Computed values

rhombohedral ordered Ge₁.₅Si₁.₅N₄ in R3 (-3% (0001) biaxial strain) was studied in PBE0@PBE, where its computed E_gap equals 5.60 eV.

Within PBE0@PBE, Al2Te3 in P61 is found to have a computed E_gap of 2.50 eV. In experiments on Al2Te3 (phase not stated), the band gap is 2.5 eV.

Within DFT (LDA), trigonal ZnGe₂ZrO₅ in P3m1 is found to have a computed E_gap of 0.36 eV.

Within DFT-PBEsol, hexagonal CrSi₂ is found to have a computed E_gap of 0.34 eV. Experimentally, it has a band gap of 0.35 eV.